When Ca4HfN4 [#2] is calculated with DFT-r2SCAN, the bulk modulus B is 95 GPa.

When chalcopyrite-type CuPN2 is calculated with DFT-r2SCAN, the bulk modulus B is 222 GPa.

When LiBeP [#160] is calculated with DFT-r2SCAN, the bulk modulus B is 79 GPa.

We ran r2SCAN+rVV10 on MoO2 [#194] and found that its bulk modulus B is 112 GPa.

When Li5Pd4Pt [R-3m] is calculated with DFT-r2SCAN, the bulk modulus B is 95 GPa.

When Bi2MnTiO6 [#146] is calculated with DFT-r2SCAN, the bulk modulus B is 94 GPa.

When ScCrTeO6 [P-31c] is calculated with r2SCAN+U, the bulk modulus B is 179 GPa.

When PaNTe [#129] is calculated with r2SCAN+D4, the bulk modulus B is 49 GPa.

When Ni3InSn2 [#191] is calculated with DFT-r2SCAN, the bulk modulus B is 125 GPa.

When Ca2V2O7 [#12] is calculated with DFT-r2SCAN, the bulk modulus B is 79 GPa.

When YInN2 [#156] is calculated with DFT-r2SCAN, the bulk modulus B is 139 GPa.

We ran DFT-r2SCAN on C14 VBe2 [P63/mmc] and found that its bulk modulus B is 155 GPa.

When Zn2NiTi3O9 [#147] is calculated with DFT-r2SCAN, the bulk modulus B is 197 GPa.

We ran DFT-r2SCAN on Pd2I3Br [#4] and found that its bulk modulus B is 11 GPa.

When Ti2VTc [#225] is calculated with DFT-r2SCAN, the bulk modulus B is 168 GPa.

When Co5Ga8 [P4/mmm] is calculated with DFT-r2SCAN, the bulk modulus B is 126 GPa.

When SnGe3Te4 [#160] is calculated with r2SCAN+rVV10, the bulk modulus B is 34 GPa. Experimentally, SnGe3Te4 (alloy, R3m) has a bulk modulus of 34 GPa (resonant ultrasound spectroscopy at room temperature).

We ran r2SCAN+rVV10 on AlTeI [#62] and found that its bulk modulus B is 12 GPa.

When Zn2PtO4 [P4122] is calculated with DFT-r2SCAN, the bulk modulus B is 179 GPa.

When Rb4Cu2HgO4 [#12] is calculated with r2SCAN+U, the bulk modulus B is 28 GPa.

We ran DFT-r2SCAN on KZn12Al [Fm-3c] and found that its bulk modulus B is 75 GPa.

We ran r2SCAN+U on Cu3HfTa3O11 [#9] and found that its bulk modulus B is 203 GPa.

When LuInO3 [R-3] is calculated with DFT-r2SCAN, the bulk modulus B is 170 GPa.

When NaAg3Cu12O8 [#166] is calculated with r2SCAN+U, the bulk modulus B is 87 GPa.

When Pd9Zn10 [#71] is calculated with DFT-r2SCAN, the bulk modulus B is 157 GPa.

When HfO2 [C2/m] is calculated with DFT-r2SCAN, the bulk modulus B is 185 GPa. In the lab, HfO2 (PbCl2 type, Pnma) shows a bulk modulus of 340 GPa.

We ran r2SCAN+U on Tl3Cu2V2O8 [#2] and found that its bulk modulus B is 27 GPa.

We ran DFT-r2SCAN on CrSi2 [I4/mmm] and found that its bulk modulus B is 215 GPa. Experiment gives CrSi2 (P6222) a bulk modulus of 172 GPa (single crystal).

We ran DFT-r2SCAN on Ba8Bi10O27 [R-3] and found that its bulk modulus B is 102 GPa.

We ran DFT-r2SCAN on Ti2NbC2 [#15] and found that its bulk modulus B is 194 GPa.

We ran DFT-r2SCAN on Cs2LiCu5Se6 [P-4m2] and found that its bulk modulus B is 30 GPa.

When SnBi6Sb2Se [#44] is calculated with r2SCAN+rVV10, the bulk modulus B is 36 GPa.